DFT results

Crystal; Space group; System; Functional; Remark; Result; experiment
phosphorus (P); Cmce, No. 64; (010) in-plane biaxial strain of +0.5%; PBE+D3(BJ); -; "lattice constant a 3.344 Å; lattice constant b 10.19 Å; lattice constant c 4.180 Å; density 2.889 g/cm³; mean distance to the nearest neighbour 2.236 Å; shortest distance from P to its first shell of neighbours 2.236 Å"; "P (orthorhombic black phosphorus, Cmce): a = 3.313, b = 4.374, c = 10.47 Å (on the paper's own axes); unstrained P (black, orthorhombic, Cmce): density 2.69 g/cm³ (295 K)"
ordered In0.2Ga0.8As; R3m, No. 160; P = 4 GPa; PET-OMat-S (machine-learned potential); -; volume 23.5 Å³ per atom; -
Co2FeAl; P4/mmm, No. 123; -; PET-OMat-S (machine-learned potential); -; formation energy -0.33 eV per atom; Co2FeAl (alloy, Pm-3m): formation enthalpy -90 kJ/mol (298 K, high-temperature direct synthesis calorimetry)
ordered Mg0.4Hg0.6S; Imm2, No. 44; -; DFT-PBEsol; -; electron effective mass 0.11 electron masses; -
hafnium germanate (HfGeO4); P-4m2, No. 115; lattice parameters set to HfSnO4 values; HSE06@PBE; -; calculated smallest direct gap 1.451 eV; -
sodium fluoride (NaF); Pm-3m, No. 221; -; HSE06@PBE; -; calculated band gap 7.82 eV; NaF (NaCl structure, Fm-3m): band gap 11.6 eV
IrNiGeSi; Pmn21; -; DFT (r2SCAN); doubtful: it includes the strain energy of another functional's geometry; formation energy -0.48 eV per atom; -
Nb3Ta2ZrN6; C2/m, No. 12; P = 4 GPa; DFT-PBEsol; -; volume 10.6 Å³ per atom; -
ordered NiGe0.5Si0.5; Pmc21, No. 26; -3.6% axial strain along [100] at fixed cross-section; DFT-PBEsol; -; "mean distance to the nearest neighbour 2.271 Å; shortest distance from Si to its first shell of neighbours 2.248 Å; longest distance from Si to its first shell of neighbours 2.685 Å"; -
A-type scandium oxide; -; -; MACE-MPA-0+D3(BJ) (machine-learned potential); without LO-TO splitting; highest zone-center phonon 548 cm⁻¹; Sc2O3 (Ia-3): highest zone-centre phonon 669 cm⁻¹ (powder, Raman)
ordered Ge0.25Si0.75O2; C2, No. 5; (100) in-plane biaxial strain of -0.8%; MACE-MPA-0 (machine-learned potential); -; "energy relative to the unstrained cell 0.265 meV/atom; mean in-plane stress, positive in tension -0.341 GPa"; -
ordered CrP0.5As0.5; P-6m2, No. 187; -; DFT-PBEsol; doubtful: it includes the strain energy of another functional's geometry; formation energy -0.27 eV per atom; -
hexagonal Gd2O3; P-3m1; +2.4% uniaxial strain along [0001], other dimensions held; DFT-PBE; -; magnetic moment 2.80 μB per atom; -
TiCuPbO4; I4mm, No. 107; -; SCAN; -; density of states within about 0.2 eV of the Fermi level 0.116 states/eV per atom; -
ZnNi2La; P63/mmc, No. 194; -; DFT-PBE; -; "lattice constant a 5.272 Å; lattice constant c 16.47 Å"; -
Cd4HgTe5; Imm2; +1% uniaxial strain along [100]; DFT (r2SCAN); -; calculated smallest direct gap 0.742 eV; unstrained Cd4HgTe5 (alloy, F-43m): band gap 1.05 eV (300 K, optical transmission)
Cd2HgSeTe2; I-4m2; -; DFT (r2SCAN); -; "shear modulus (Hill average) 14.40 GPa; Young's modulus (Hill average) 38.93 GPa; elastic constant C11 68.39 GPa; elastic constant C12 26.25 GPa; elastic constant C13 38.03 GPa"; -
magnesium diselenite (MgSe2O5); C2/c, No. 15; -; SevenNet-l3i5 (machine-learned potential); without LO-TO splitting; highest zone-center phonon 832 cm⁻¹; -
CoNi3Si8; Pm-3m; -1.5% biaxial strain in the (001) plane; DFT-PBEsol; -; "energy relative to the unstrained cell 4.012 meV/atom; mean in-plane stress, positive in tension -3.353 GPa"; -
lithium thiophosphate (Li3PS4); I-42m, No. 121; uniaxial strain ε = +2% along [110]; DFT (r2SCAN); -; volume 19.6 Å³ per atom; -
ordered InAs0.6Sb0.4; Imm2, No. 44; -; DFT-PBEsol; doubtful: it includes the strain energy of another functional's geometry; formation energy -0.13 eV per atom; -
Al4AsPSb2; Pm, No. 6; P = 4.5 GPa; DFT-PBE; -; "longest distance from As to its first shell of neighbours 2.457 Å; change in volume -6.329 %"; -
Ge3SO6; Cmcm, No. 63; -; PBE0@PBE; -; calculated smallest direct gap 4.714 eV; -
TlCuMnO2; Pnma; -; DFT (r2SCAN); -; magnetic moment 0.00 μB per atom; -
B2 MnAu; Pm-3m; -; DFT-PBE; -; volume 16.5 Å³ per atom; -
Al2NP; P3m1, No. 156; -; DFT-PBE; -; volume 15.3 Å³ per atom; -
copper tungsten sulfide (Cu2WS4); -; atomically thin sheet, uniaxially strained in-plane by +4%, normal to a shortest lattice vector; DFT-PBEsol; -; electron effective mass 1.23 electron masses; -
Sn3Ge3Si2; P3m1; -; DFT-PBEsol; -; density of states within about 0.2 eV of the Fermi level 0.078 states/eV per atom; -
GaInPSb; Pmm2, No. 25; (100) in-plane biaxial strain of +1.2%; SevenNet-l3i5+D3(BJ) (machine-learned potential); -; lowest optical phonon at the zone centre (negative if imaginary) 72.96 cm⁻¹; -
ordered Ga0.5Al0.5P; P-4m2, No. 115; under biaxial strain of -2.4% in the (100) plane, other dimensions fixed; RPBE+D3; -; electron effective mass 0.35 electron masses; -
sulfur diiodide (SI2); P42/mnm, No. 136; -; MACE-MPA-0+D3(BJ) (machine-learned potential); -; volume 36.9 Å³ per atom; -
IrFeVGe; F-43m, No. 216; -; SevenNet-l3i5 (machine-learned potential); not the ground state; "shear modulus (Hill average) 49.24 GPa; Young's modulus (Hill average) 136.4 GPa; elastic constant C11 229.1 GPa; elastic constant C12 181.6 GPa; elastic constant C44 79.86 GPa; Poisson's ratio (Hill average) 0.385"; -